Calculated properties

Mn3AlB (space group Pm-3m) by r2SCAN -> B0 97 GPa
NiSc2SbO6 (space group P1) by r²SCAN+U+rVV10 -> mass per unit volume 4.94 g/cm^3, signed distance to the hull of all other phases (positive above) 50 meV per atom
FePdPt6 (space group Fm-3m) by r2SCAN -> heat of formation -0.16 eV per atom
LaMg2H7 (100) surface (space group P41212) by r2SCAN -> ionisation energy 5.18 eV
BiCuP2Se6 (space group R-3) by HSE06 -> calculated bandgap energy 1.74 eV [experiment: BiCuP2Se6 (P-31c): band gap 1.2 eV (powder, 295 K, diffuse reflectance)]
Cs12BaI14 (space group R-3) by r2SCAN -> signed distance to the hull of all other phases (positive above) 20 meV per atom
Na2CoAlO4 (space group R-3m) by HSE06 -> calculated min. direct gap 4.48 eV
GeAs2Se5 (space group C2) by r²SCAN+rVV10 -> heat of formation -0.17 eV per atom